Calculated properties

Q: What does rigid-ion Morse (force field) give for orthorhombic barium strontium zirconium oxide (BaSrZr2O6) [Cmcm] (biaxially strained by +1.6% in the (001) plane, cell otherwise fixed)?
A: The strain energy is 8.892 meV atom⁻¹ and the average in-plane stress (tensile positive) is 6.026 GPa.

Task: estimate the DFT-PBEsol result for rhombohedral Fe3SO6 [R3] (at 10 GPa).
Answer: magnetic moment 0.40 μB/atom

Task: estimate the DFT-PBE result for rhombohedral potassium indium sulfide (KInS2) [R-3m] (in the unit cell of KLuS2).
Answer: hole effective mass (harmonic mean over directions) 0.736 mₑ

Q: What does DFT-PBE give for monoclinic TiNiGeSi [Pm] ((001) plane strained biaxially by +1.6%)?
A: The volume is 14.8 A^3/atom.

Q: What does DFT-PBE give for Mg2Cu [P6222] (remark: doubtful: it includes the strain energy of another functional's geometry)?
A: The enthalpy of formation is -0.05 eV per atom.
Measurements on Mg2Cu (Fddd) find a formation enthalpy of -6.95 kcal/mol, or -0.1 eV/atom (298 K).

Q: What does DFT-PBEsol give for orthorhombic PZT 50/50 [Amm2] (uniaxial strain ε = +2% along [100])?
A: The volume is 13.5 A^3/atom.

Task: estimate the PET-MAD-S 1.6 (machine-learned potential) result for tetragonal HfTaPtZn intermetallic [P4mm].
Answer: lowest Γ-point phonon frequency excluding acoustic modes (imaginary reported as negative) 77.95 cm^-1

Task: estimate the PET-OMat-S (machine-learned potential) result for TaNbCo4 [P-6m2] (-0.8% biaxial strain in the (0001) plane).
Answer: volume 12.5 A^3/atom

Task: estimate the DFT-PBE result for T2-MgAl2C2.
Answer: volume 11.6 A^3/atom
Experiment gives MgAl2C2 (P-3m1) a volume of 11.49 Å³/atom (298 K, diffraction).

Q: What does DFT (LDA) give for W2SSe3 [Pmn21] (-1.5% biaxial strain in the (001) plane)?
A: The theoretical band-gap energy is 0.83 eV.

Q: What does r2SCAN+rVV10 give for monoclinic Sc6Se2Te7 [C2/m] (remark: doubtful: it includes the strain energy of another functional's geometry)?
A: The enthalpy of formation is -1.50 eV per atom.

Task: estimate the PET-OMat-S (machine-learned potential) result for trigonal nickel tin nitride (NiSnN2) [P3m1].
Answer: GH 34.71 GPa, isotropic Young's modulus in the Voigt–Reuss–Hill (VRH) scheme 96.51 GPa, C11 233.2 GPa, C12 128.4 GPa, C13 97.81 GPa and C33 212.6 GPa

Q: What does DFT-PBE give for SnCSi2O8 [C2] (-0.75% biaxial strain in the (001) plane)?
A: The cell parameter a is 6.520 Å, the length of lattice vector b is 6.479 Å, the length of lattice vector c is 7.158 Å, the crystal density is 3.458 g/cm^3, the ⟨dNN⟩ is 1.566 Å and the d_min(Si–first shell) is 1.634 Å.

Task: estimate the DFT-PBEsol result for trigonal Al3P2As [P3m1] (under +6.75% shear between [1-100] and [11-20]).
Answer: strain energy 14.45 meV atom⁻¹ and shear component of the stress tensor 3.223 GPa

Q: What does PET-OMAD-S (machine-learned potential) give for hexagonal indium gallium sulfide (InGaS3) [P63/mmc] (remark: without LO-TO splitting)?
A: The maximum zone-center phonon frequency (no LO-TO splitting) is 366 cm^-1.

Task: estimate the DFT-r2SCAN result for a 2D sheet of aluminum gallium cadmium sulfide (AlGaCdS4) (in the unit cell of AlGaMgS4).
Answer: theoretical band-gap energy 0.00 eV